Cs3NiCl5 (I4/mcm): calculated and measured properties

### Lattice constant c
| source | value | notes |
|---|---|---|
| expt. | 14.551 Å | 293 K, X-ray diffraction |
| DFT (PBEsol) | 14.66 Å | calculated |

### Lattice constant a
| source | value | notes |
|---|---|---|
| expt. | 9.224 Å | 293 K, X-ray diffraction |
| DFT (PBEsol) | 9.027 Å | calculated |